First-principles data

compound & space group & system & functional & remark & result & lab value \\
\hline
ordered Pt$_{3}$Sb$_{0.5}$As$_{0.5}$ & I4mm, No. 107 & - & PBE & - & mean atomic volume 17 Å3/atom & - \\
TiTaC$_{2}$ & P4/mmm, No. 123 & - & SCAN & - & electronic DOS in a window of about ±0.2 eV centered on the Fermi energy 0.283 states/eV per atom; average band velocity magnitude at E$_{F}$ 7.172 10⁵ m/s & - \\
Y2Pt2AsSb & R3m & - & PBE & doubtful & elastic stiffness constant C$_{44}$ 33.70 GPa; Poisson's ratio (Voigt–Reuss–Hill average) 0.338; longitudinal acoustic velocity (polycrystalline average) 4.026 km/s; transverse sound velocity v$_{t}$ of the polycrystalline aggregate 1.994 km/s; Debye temperature Θ$_{D}$ from the average sound velocity 233.7 K & - \\
Cu$_{2}$AsCl & P$\bar{6}$m2, No. 187 & P = 6 GPa & PBE+D3(BJ) & - & electronic DOS in a window of about ±0.4 eV centered on the Fermi energy 0.265 states/eV per atom & - \\
3R-tantalum disulphide & R3m, No. 160 & P = 2 GPa & LDA & - & electronic DOS in a window of about ±0.2 eV centered on the Fermi energy 0.744 states/eV per atom; average band velocity magnitude at E$_{F}$ 2.949 10⁵ m/s & - \\
silicon(IV) oxide & P6$_{5}$22, No. 179 & under uniaxial strain of +0.75% in the [0001] direction & PBEsol & without LO-TO splitting & highest Γ-point phonon frequency 1237 cm⁻¹ & unstrained SiO2 (P42/mnm): highest zone-centre phonon = 966.2 cm⁻¹ (Raman) \\
ordered Ba$_{0.5}$Ca$_{0.5}$TiO$_{3}$ & Fm$\bar{3}$m, No. 225 & using the BaSrTi$_{2}$O$_{6}$ cell parameters & PBE & - & Poisson's ratio (Voigt–Reuss–Hill average) 0.233; longitudinal acoustic velocity (polycrystalline average) 7.734 km/s; transverse sound velocity v$_{t}$ of the polycrystalline aggregate 4.562 km/s; Debye temperature Θ$_{D}$ from the average sound velocity 645.1 K & - \\
ordered Sn$_{0.25}$Si$_{0.75}$C & P$\bar{4}$3m, No. 215 & P = 12 GPa & r2SCAN & - & calculated energy band gap 2.1 eV & - \\
MnP-type FeP & Pnma & - & LDA & - & total magnetic moment per atom 0.0 μB/atom & - \\
Mo2SeS3 & - & sheet, +0.8% biaxial strain in its plane & GFN1-xTB (tight binding) & - & wavenumber of the lowest-lying optical phonon at the Brillouin zone centre (negative if imaginary) 104.7 cm⁻¹ & - \\
Ni$_{2}$HgSn & P$\bar{3}$m1, No. 164 & - & PBE & doubtful: it includes the strain energy of another functional's geometry & ΔE vs. P$\bar{6}$m2 order 24.42 meV per atom & - \\
Sb$_{2}$Se$_{2}$Te & - & 2D sheet, +1.5% in-plane biaxial strain & HSE06@PBE & - & calculated direct band gap 1.459 eV & - \\
cubic perovskite lead(II) zirconate & - & - & AM05 & - & electron effective mass 0.27 mₑ & - \\
YScInN$_{3}$ & Imm2, No. 44 & sheared by +5.4% between the [001] and [100] axes & HSE06 & - & calculated energy band gap 2.3 eV & - \\
TaAlCo$_{6}$ & P$\bar{6}$m2, No. 187 & - & MACE-MPA-0 (machine-learned potential) & - & bulk modulus 197 GPa & - \\
NaCdSb & Pnma, No. 62 & (001) plane strained biaxially by +1.6% & MACE-MPA-0 (machine-learned potential) & - & elastic strain energy 1.963 meV per atom; direction-averaged in-plane stress σ$_{ip}$ (positive for tension) 0.692 GPa & - \\
CoCuGe2 & Pmn21 & - & r2SCAN & - & electronic DOS in a window of about ±0.2 eV centered on the Fermi energy 0.431 states/eV per atom & - \\
ordered WSe$_{0.25}$Te$_{1.75}$ & Pm, No. 6 & (001) plane strained biaxially by -3% & PBE+D3(BJ) & - & mean atomic volume 24 Å3/atom & - \\
HfVTaN$_{3}$ & P3m1, No. 156 & - & PET-OMat-S (machine-learned potential) & - & wavenumber of the lowest-lying optical phonon at the Brillouin zone centre (negative if imaginary) 94.90 cm⁻¹ & - \\
GaVS$_{2}$Se$_{2}$ & Pm, No. 6 & - & PBE+D3(BJ) & - & formation energy -0.6 eV atom⁻¹ & - \\
Cd3SSe2 & Imm2 & - & LDA & - & calculated direct band gap 0.489 eV & - \\
HfNbSi$_{2}$C$_{4}$ & P3m1, No. 156 & under uniaxial strain of -1.5% in the [0001] direction & PBEsol & - & cell parameter a 3.282 Å; c-axis lattice parameter 21.45 Å; crystallographic density D$_{x}$ 6.234 g/cm³; mean nearest-neighbour distance 1.946 Å; minimum distance from Hf to its nearest neighbors 2.064 Å; distance from hafnium to the furthest atom in its first coordination sphere 2.258 Å & - \\
Mg4ZrSiO8 & C2/m & - & HSE06@PBE & - & calculated energy band gap 4.9 eV & - \\
Cd4Se3Te & P3m1 & +3% uniaxial strain along [0001], other dimensions held & r2SCAN & - & elastic strain energy 6.467 meV per atom; σ (uniaxial, tension positive) 2.248 GPa & - \\
Ni$_{3}$Fe & R$\bar{3}$m, No. 166 & (0001) plane strained biaxially by -2% & EAM (force field) & - & elastic strain energy 10.86 meV per atom; direction-averaged in-plane stress σ$_{ip}$ (positive for tension) -8.278 GPa & - \\
YSc$_{5}$In$_{2}$N$_{8}$ & R3m, No. 160 & under uniaxial strain of +4.5% in the [11$\bar{2}$0] direction & PBE & - & mean atomic volume 13 Å3/atom & - \\
W$_{3}$Fe$_{2}$C & P4$_{1}$32, No. 213 & - & PBE & - & highest spin moment of any atom 2.050 μ_B & - \\
Li$_{2}$CdMn$_{3}$O$_{8}$ & R$\bar{3}$m, No. 166 & (11$\bar{2}$0) plane strained biaxially by +1.5% & PBE & - & total magnetic moment per atom 0.6 μB/atom & - \\
Ga2NP & P3m1 & - & r2SCAN+SOC & - & electronic DOS in a window of about ±0.2 eV centered on the Fermi energy 0.061 states/eV per atom & - \\
GaAlSe$_{3}$ & R3c, No. 161 & - & MACE-MPA-0 (machine-learned potential) & - & elastic stiffness constant C$_{44}$ 14.12 GPa; Poisson's ratio (Voigt–Reuss–Hill average) 0.352; longitudinal acoustic velocity (polycrystalline average) 4.204 km/s; transverse sound velocity v$_{t}$ of the polycrystalline aggregate 2.010 km/s; Debye temperature Θ$_{D}$ from the average sound velocity 241.7 K & - \\
NbTaSi2 & Pmm2 & -1% uniaxial strain along [001] & PBE & - & electronic DOS in a window of about ±0.2 eV centered on the Fermi energy 0.391 states/eV per atom; average band velocity magnitude at E$_{F}$ 6.721 10⁵ m/s; elastic strain energy 0.762 meV per atom; σ (uniaxial, tension positive) -1.574 GPa & - \\
ordered Si$_{0.25}$Ge$_{0.75}$ & P3m1, No. 156 & - & LAK & doubtful: it includes the strain energy of another functional's geometry & formation energy 0.1 eV atom⁻¹ & - \\